Computed values

Compound & Symmetry & System & expt. & Functional & Remark & Result \\
\hline
ordered CdBe2Se1.5Te1.5 & P3m1 & - & - & CAM-B3LYP & - & computed smallest valence-to-conduction band gap at the same k-point 3.937 eV \\
MgZnW2O8 & P2 & - & - & LDA & - & computed Eg 3.05 eV \\
D022 NbAl3 & I4/mmm & - & - & r²SCAN & without LO-TO splitting & top zone-centre optical mode 367 1/cm \\
Cu4Al3 & Immm & - & Cu4Al3 (monoclinic): band gap = 0 eV (metallic, no gap) & HSE06 & doubtful: it relaxed to a cell whose proportions differ from the given one's by over 8% & computed Eg 0.00 eV \\
ordered W0.75Mo0.25SeTe & Pm & - & - & r²SCAN+D3(BJ) & - & average volume per atom 24.1 A^3/atom \\
ordered Mg0.4Cd0.4Zn0.2S & R3m & - & - & r²SCANh & - & computed smallest valence-to-conduction band gap at the same k-point 2.399 eV \\
Ta2Cr & I4/mmm & - & - & r²SCAN & - & a 3.123 Å; length of lattice vector c 9.728 Å; density ρ 14.48 g/cm³; mean NN distance 2.670 Å \\
BeMg3SeTe3 & Amm2 & - & - & HSE06 & - & computed Eg 2.93 eV \\
TiVCr2N4 & Pmm2 & at 4.5 GPa & - & r²SCAN & - & refractive index at 589 nm 2.337; refractive index at 193 nm 2.203 \\
PdAu2F5 & C2/m & +1% strain applied along the [100] axis & - & rev-vdW-DF2 & - & strain energy 0.611 meV per atom; uniaxial stress (+ tensile, − compressive) 1.063 GPa \\
BaOCl & C2/m & - & - & r²SCAN & - & average first-shell bond length around the O site 1.521 Å \\
P4SO7 & P-1 & - & - & rev-vdW-DF2 & - & formation energy from the elements -1.69 eV/atom \\
Fe13CoIr2 & P4/mmm & - & - & r²SCAN & - & N(E) within ~0.4 eV of EF 0.559 states/eV per atom; spin polarization ratio near the Fermi energy -32.98 %; modulus of rigidity (Hill average) 92.67 GPa; aggregate Young's modulus Y (VRH) 241.3 GPa; second-order elastic constant C11 287.4 GPa; second-order elastic constant C12 164.8 GPa \\
VWTi2C4 & R-3m & - & - & MACE-MPA-0 (machine-learned potential) & - & average volume per atom 9.8 A^3/atom \\
VRhAuZn & I-4m2 & - & - & BEEF-vdW & - & N(E) within ~0.2 eV of EF 0.956 states/eV per atom; average band velocity magnitude at EF 2.154 10⁵ m/s; spin polarization ratio near the Fermi energy 60.59 %; largest local magnetic moment (spin contribution) 1.304 μB \\
carbon dioxide (CO2) & Cmce & - & CO2 (Pa-3): bulk modulus = 6.35 GPa (150 K, adiabatic) & r²SCAN+rVV10 & - & bulk elastic modulus 12 GPa \\
LaIrSiP & P4/nmm & - & - & HSE06 & - & second-order elastic constant C33 180.8 GPa; second-order elastic constant C44 46.09 GPa; ν (Hill average) 0.249; longitudinal sound speed in the polycrystalline material 5.057 km s⁻¹; aggregate shear-wave velocity VS 2.923 km s⁻¹; Debye temperature from elastic constants 357.2 K \\
Lu2AlNbO7 & Cm & -0.8% biaxial strain in the (001) plane & - & MACE-MPA-0 (machine-learned potential) & - & average volume per atom 14.3 A^3/atom \\
strontium nitride (Sr3N2) & R-3c & - & - & PBEsol & - & second-order elastic constant C33 88.49 GPa; second-order elastic constant C44 25.28 GPa; ν (Hill average) 0.303; longitudinal sound speed in the polycrystalline material 4.627 km s⁻¹; aggregate shear-wave velocity VS 2.458 km s⁻¹; Debye temperature from elastic constants 291.4 K \\
MnB4 & Immm & spins up-up-down & MnB4 (monoclinic): density = 4.45 g/cm³ (theoretical density) & PBEsol & - & a 2.931 Å; b 4.586 Å; length of lattice vector c 5.347 Å; density ρ 4.536 g/cm³; mean NN distance 1.772 Å \\
ordered TiS0.8Se1.2 & Cm & ordering with Cm symmetry, 47% of pairs unlike & - & TM & doubtful: it includes the strain energy of another functional's geometry & relative energy vs. the C2/m ordering with 53% heteroatomic pairs -2.735 meV per atom \\
LaCoH5 & Immm & at 2 GPa & - & r²SCAN & - & longest H bond length in the first coordination shell 1.893 Å; volumetric change -2.269 % \\
ordered Ga0.5Al0.5Se & P-6m2 & biaxial ε∥ = -3%, (0001) plane & - & PBEsol+D3(BJ) & - & orientationally averaged effective hole mass (harmonic average) 0.326 mₑ; strain energy 17.28 meV per atom; mean in-plane stress (negative in compression) -4.047 GPa \\
CrCoAl & I4mm & - & - & r²SCAN & - & bulk elastic modulus 212 GPa \\
ordered Rb1.5KLi0.5As & R-3m & - & - & PET-OMat-S+D3(BJ) (machine-learned potential) & without LO-TO splitting & top zone-centre optical mode 485 1/cm \\
MnIr2Zn & Fm-3m & - & - & MACE-MPA-0 (machine-learned potential) & not the ground state & formation energy from the elements -0.22 eV/atom \\
K2PdH6 & Fm-3m & - & - & PBEsol & - & static relative permittivity 6.0 \\
NbPdNi2Si4 & Pm & on the lattice of HfPdNi2Si4 & - & PBEsol & - & mean NN distance 2.363 Å; mean Nb-site bond distance (CN = 14) 2.839 Å \\
Ba2SrY3Ag3In3 & Imm2 & - & - & r²SCAN & - & formation energy from the elements -0.32 eV/atom \\
C18H10Cl2O2S2 & P-1 & +0.75% strain applied along the [100] axis & unstrained C18H10Cl2O2S2 (P-1): volume = 11.20 Å³/atom (130 K, diffraction) & r²SCAN+D3(BJ) & - & average volume per atom 11.0 A^3/atom \\
ZrRuOsAl & F-43m & - & - & MACE-MPA-0 (machine-learned potential) & - & modulus of rigidity (Hill average) 102.6 GPa; aggregate Young's modulus Y (VRH) 265.4 GPa; second-order elastic constant C11 373.3 GPa; second-order elastic constant C12 134.4 GPa; second-order elastic constant C44 92.69 GPa; ν (Hill average) 0.293 \\
MgTiCl6 & P-3 & - & - & r²SCAN & - & formation energy from the elements -1.91 eV/atom \\